First-principles data

Compound & Symmetry & System & Method & Remark & Result & experiment \\
\hline
Mg$_{2}$GeSiN$_{4}$ & Pc & sheared by +4.5% between the [100] and [010] axes & PBEsol & - & conduction-band effective mass 0.30 mₑ & - \\
InTe & - & sheet & revPBE+SOC & - & E$_{vac}$ − E$_{CBM}$ 3.92 eV & - \\
2H-barium manganese trioxide & P6$_{3}$/mmc & in the ferromagnetic phase & WC & doubtful: it includes the strain energy of another functional's geometry & formation enthalpy -2.49 eV/atom & - \\
Pt2Al3 & P-3m1 & -0.8% biaxial strain in the (0001) plane & PBEsol & - & strain along the (0001) plane normal 0.592 % & - \\
CuAlI3Br & Cm & - & PBE+D3(BJ) & - & theoretical density 5.191 g cm⁻³; mean nearest-neighbor separation 2.654 Å; lattice parameter a 13.15 Å; lattice constant b 3.893 Å; cell parameter along the c axis 7.002 Å; angle β between the conventional lattice vectors a and c 100.3 deg & - \\
silver copper selenide & P4/nmm & +1% uniaxial strain parallel to [110] & vdW-DF-C09 & doubtful & density of states within about 0.2 eV of the Fermi energy 0.083 states/eV per atom & - \\
zinc-blende cadmium(II) selenide & F-43m & - & LDA & - & calculated direct gap E$_{g}$,dir 0.404 eV & band gap 1.7 eV (zincblende, 300 K) \\
AlGaN$_{2}$ & P3m1 & - & PBEsol & - & hole effective mass (harmonic mean over directions) 0.686 mₑ & - \\
HfSiC$_{2}$ & P3m1 & - & LDA & doubtful: it includes the strain energy of another functional's geometry & formation enthalpy -0.05 eV/atom & - \\
MnFe$_{2}$Ni$_{9}$ & P4/mmm & biaxially strained by +0.75% in the (001) plane & MEAM (force field) & - & V/N 11.3 A^3/atom & - \\
4H-carborundum & - & -3% uniaxial strain parallel to [0001] & PBEsol & without LO-TO splitting & highest phonon wavenumber at q = 0 (without LO–TO splitting) 951 1/cm & unstrained SiC (3-layer polytype, F-43m): highest zone-centre phonon 795 cm⁻¹ (Raman) \\
SrCaCo$_{2}$O$_{4}$ & I4/mmm & biaxially strained by +0.75% in the (110) plane & rigid-ion Morse (force field) & doubtful: it relaxed to a cell whose proportions differ from the given one's by over 8% & elastic strain energy 0.717 meV/atom; avg. in-plane stress (+ = tension) 1.146 GPa & - \\
Ge$_{2}$Si & P3m1 & - & r²SCAN+rVV10 & - & calculated VBM–CBM gap 0.22 eV & - \\
Li3NbS4 & P-43m & +2.25% biaxial strain in the (001) plane & PBEsol & - & theoretical density 1.773 g cm⁻³; mean nearest-neighbor separation 2.369 Å; minimum first-shell coordination distance d$_{min}$ of S 2.267 Å; longest S–neighbour distance in the first coordination sphere 2.552 Å; strain along the (001) plane normal -0.192 % & unstrained Li3NbS4 (rock salt): density 2.92 g/cm³ (powder, mechanochemically prepared, may contain amorphous phase, gas pycnometry) \\
BAlNSb & R3m & P = 4 GPa & PBEsol & - & V/N 13.1 A^3/atom & - \\
MoWS4 & - & sheet, +6% biaxial strain in its plane & r2SCAN & - & ionisation energy 5.66 eV & - \\
WMoN$_{2}$Br$_{2}$ & P-6m2 & - & PBE & - & density of states within about 0.2 eV of the Fermi energy 0.703 states/eV per atom & - \\
SnSi$_{3}$C$_{4}$ & P-43m & -3.6% uniaxial strain parallel to [111] & LDA & without LO-TO splitting & highest phonon wavenumber at q = 0 (without LO–TO splitting) 825 1/cm & - \\
Ga$_{2}$AlBAs$_{4}$ & Cm & - & PBEsol & - & conduction-band effective mass 0.31 mₑ & - \\
TiSiO4 & Cmmm & - & GW (G₀W₀@PBE) & - & calculated direct gap E$_{g}$,dir 2.871 eV & - \\
Mg$_{8}$S$_{7}$Se & P3m1 & +1% [0001] uniaxial strain, lateral dimensions fixed & PBEsol & - & hole effective mass (harmonic mean over directions) 0.695 mₑ; elastic strain energy 0.631 meV/atom; uniaxial stress (tension positive) 0.897 GPa & - \\
CoPt2NiSi2 & R3m & - & r2SCAN & - & V/N 13.7 A^3/atom & - \\
ZrTi3O8 & P2/m & - & r2SCAN & - & calculated VBM–CBM gap 2.30 eV & - \\
CdI2-type platinum(IV) selenide & - & sheared by +2.25% between the [1-100] and [0001] axes & r²SCAN+rVV10 & - & density of states within about 0.2 eV of the Fermi energy 0.200 states/eV per atom & - \\